Ti2WMoS8 in Pmm2 by vdW-DF-cx -> theoretical band gap 0.00 eV
Zn2STe in P3m1, (11-20) surface, 6.1 Å film by DFT-PBEsol -> theoretical band gap 2.10 eV [measured: bulk ZnS0.5Te0.5 (alloy): band gap 2.36 eV]
InGaPAs(010) surface in Cm, film thickness 8.3 Å by DFT-PBE -> theoretical band gap 1.16 eV
AuCu3-type YIn3(111) surface, film thickness 10.5 Å by r2SCAN+rVV10 -> theoretical band gap 0.00 eV [measured: bulk YIn3 (Pm-3m): band gap 0 eV (a metal, no gap)]